DFT results

Ta$_5$WFe$_4$ (space group #123), at 3 GPa
functional: optPBE-vdW
net moment: 0.31 μB per atom

ε-triiron nitride, spins up-down-up-down
functional: PBEsol
net moment: 0.00 μB per atom
experiment: Fe3N (P6322): saturation moment per atom 1.5 μB (spontaneous magnetisation)

Pr$_2$ZnSi (space group #123)
functional: PBEsol+SOC
net moment: 1.10 μB per atom

CoAu$_2$AgIn$_2$ (space group #160)
functional: r2SCAN
net moment: 0.36 μB per atom

Mg2CuFeO3Se (space group P4/nmm)
functional: PBEsol
remark: doubtful: a reported test of magnetic order or of stability may not show what is said of it
net moment: 0.44 μB per atom

cubic perovskite BaFeO$_3$
functional: PBEsol
net moment: 0.70 μB per atom
experiment: saturation moment per atom 0.7 μB (cubic perovskite, powder, in a saturating field, magnetisation)

La$_2$MnZnAs$_2$S$_2$ (space group #115)
functional: HSE06
net moment: 0.00 μB per atom

Lu$_3$IrCo$_2$ (space group #164)
functional: r2SCAN
net moment: 0.17 μB per atom